DFT results

Compound & Symmetry & System & expt. & Method & Remark & Result \\
\hline
cesium bismuth sulfide (CsBiS$_{2}$) & No. 160 & - & CsBiS2 (β, CsSbS2 type, P21/c): band gap 1.43 eV & DFT (r2SCAN) & - & computed smallest valence-to-conduction band gap at the same k-point 1.903 eV \\
yttrium niobium oxide (YNbO$_{4}$) & No. 141 & - & YNbO4 (monoclinic fergusonite, C2/c): band gap 4.55 eV (powder, UV-vis diffuse reflectance) & optPBE-vdW & - & computed smallest valence-to-conduction band gap at the same k-point 4.070 eV \\
wurtzite GaAs & - & - & GaAs (F-43m): band gap 1.42 eV (300 K, bulk) & hybrid DFT (HSE06) & - & computed smallest valence-to-conduction band gap at the same k-point 1.347 eV \\
scandium indium nitride (Sc$_{3}$InN$_{4}$) & No. 221 & external pressure of 6 GPa & - & evGW@r2SCAN & - & computed smallest valence-to-conduction band gap at the same k-point 1.544 eV \\
BiIn$_{2}$Ni$_{4}$Ti$_{4}$Sb & No. 82 & - & - & hybrid DFT (HSE06) & - & computed smallest valence-to-conduction band gap at the same k-point 0.561 eV \\
strontium calcium oxide (SrCaO$_{4}$) & No. 5 & -3% (001) biaxial strain & - & hybrid DFT (HSE06) & - & computed smallest valence-to-conduction band gap at the same k-point 5.624 eV; energy relative to the unstrained structure 12.94 meV atom⁻¹; half-trace of the in-plane stress tensor (compression negative) -4.876 GPa \\
Cs$_{2}$TeO$_{4}$ & No. 139 & - & - & DFT (LDA) & doubtful: it relaxed to a cell whose proportions differ from the given one's by over 8% & computed smallest valence-to-conduction band gap at the same k-point 1.749 eV \\
In$_{2}$SSe$_{2}$ & No. 109 & - & - & DFT (r2SCAN) & - & computed smallest valence-to-conduction band gap at the same k-point 1.859 eV \\